Computed values

We ran Eliashberg theory (on r2SCAN's linear response, with PBEsol's spin-orbit correction) on InSnTe2 [P4/mmm] (spin-orbit: if heavy) and found that its superconducting temperature by isotropic Eliashberg theory is 4.4 K, its superconducting temperature by anisotropic Eliashberg theory in r2SCAN, with any correction for spin-orbit coupling is 4.6 K, its electron-phonon coupling λ is 0.89, its logarithmic mean energy of the phonons that couple in r2SCAN, with any correction for spin-orbit coupling is 8.0 meV, its Sommerfeld coefficient γ in r2SCAN, with any correction for spin-orbit coupling is 7.55 mJ/(mol K²) and its London penetration depth without defects in r2SCAN, with any correction for spin-orbit coupling is 68 nm. Experimentally, Sn0.5In0.5Te (alloy, Fm-3m) has an electron–phonon coupling constant of 0.7542 (doped, by McMillan's formula, McMillan formula from Tc and calorimetric Debye temperature).

We ran isotropic Eliashberg theory in r2SCAN on SrGe2 [I4_1/amd] (spin-orbit: if heavy) and found that its superconducting temperature by isotropic Eliashberg theory is 6.6 K.

We ran isotropic Eliashberg theory in r2SCAN on Cu6GeAs [Fm-3m] and found that its superconducting temperature by isotropic Eliashberg theory is 0.3 K.

We ran Eliashberg theory (on r2SCAN's linear response, with PBEsol's spin-orbit correction) on mitrofanovite Pt3Te4 [R-3m] (spin-orbit: if heavy) and found that its superconducting temperature by isotropic Eliashberg theory is 0.0 K, its superconducting temperature by anisotropic Eliashberg theory in r2SCAN, with any correction for spin-orbit coupling is 0.0 K, its electron-phonon coupling λ is 0.31, its logarithmic mean energy of the phonons that couple in r2SCAN, with any correction for spin-orbit coupling is 10.0 meV, its Sommerfeld coefficient γ in r2SCAN, with any correction for spin-orbit coupling is 7.06 mJ/(mol K²) and its product of λ and the phonons' mean square energy in r2SCAN, with any correction for spin-orbit coupling is 52 meV².

When BaWRe2N6 [Amm2] (spin-orbit: if heavy) is calculated with Eliashberg theory (on r2SCAN's linear response, with PBEsol's spin-orbit correction), the superconducting temperature by isotropic Eliashberg theory is 7.7 K, the superconducting temperature by anisotropic Eliashberg theory in r2SCAN, with any correction for spin-orbit coupling is 8.5 K, the electron-phonon coupling λ is 0.73, the logarithmic mean energy of the phonons that couple in r2SCAN, with any correction for spin-orbit coupling is 26.0 meV, the Sommerfeld coefficient γ in r2SCAN, with any correction for spin-orbit coupling is 22.37 mJ/(mol K²) and the London penetration depth without defects in r2SCAN, with any correction for spin-orbit coupling is 116 nm.

We ran Eliashberg theory (on r2SCAN's linear response, with PBEsol's spin-orbit correction) on Ge2Te3 [P-3m1] (spin-orbit: if heavy) and found that its superconducting temperature by isotropic Eliashberg theory is 3.0 K, its superconducting temperature by anisotropic Eliashberg theory in r2SCAN, with any correction for spin-orbit coupling is 3.0 K, its electron-phonon coupling λ is 0.78, its logarithmic mean energy of the phonons that couple in r2SCAN, with any correction for spin-orbit coupling is 7.7 meV, its Sommerfeld coefficient γ in r2SCAN, with any correction for spin-orbit coupling is 9.98 mJ/(mol K²) and its London penetration depth without defects in r2SCAN, with any correction for spin-orbit coupling is 61 nm.

We ran isotropic Eliashberg theory in PBEsol on Tc7N [R-3] and found that its superconducting temperature by isotropic Eliashberg theory is 11.4 K.

When H-phase Ti2AlC is calculated with isotropic Eliashberg theory in r2SCAN, the superconducting temperature by isotropic Eliashberg theory is 0.0 K.

When rock-salt ZrN [Fm-3m] is calculated with isotropic Eliashberg theory in r2SCAN, the superconducting temperature by isotropic Eliashberg theory is 13.6 K. In the lab, it shows a superconducting temperature of 10 K.

When Ni3Ga5Ge [P3m1] (spin-orbit: if heavy) is calculated with isotropic Eliashberg theory in r2SCAN, the superconducting temperature by isotropic Eliashberg theory is 0.3 K.

We ran Eliashberg theory (on r2SCAN's linear response, with PBEsol's spin-orbit correction) on Ba4Al4SnSi3 [P-6m2] (spin-orbit: if heavy) and found that its superconducting temperature by isotropic Eliashberg theory is 7.1 K, its superconducting temperature by anisotropic Eliashberg theory in r2SCAN, with any correction for spin-orbit coupling is 7.1 K, its electron-phonon coupling λ is 1.11, its logarithmic mean energy of the phonons that couple in r2SCAN, with any correction for spin-orbit coupling is 8.8 meV, its Sommerfeld coefficient γ in r2SCAN, with any correction for spin-orbit coupling is 27.50 mJ/(mol K²) and its London penetration depth without defects in r2SCAN, with any correction for spin-orbit coupling is 98 nm.

We ran isotropic Eliashberg theory in r2SCAN on ZrNbCN [P4/nmm] (spin-orbit: if heavy) and found that its superconducting temperature by isotropic Eliashberg theory is 20.4 K.